DFT results

r²SCAN gives cubic LuBiAl2O6 (#225) (at 9 GPa) a calculated band-gap energy of 3.21 eV.
Experiment gives Li2CuW2O8 (P-1) an ordered moment of 0.65 μB (for Cu, 1.5 K, neutron powder diffraction). PBE+U gives triclinic Li2CuW2O8 (#2) a maximum site-projected spin moment of 0.758 μB.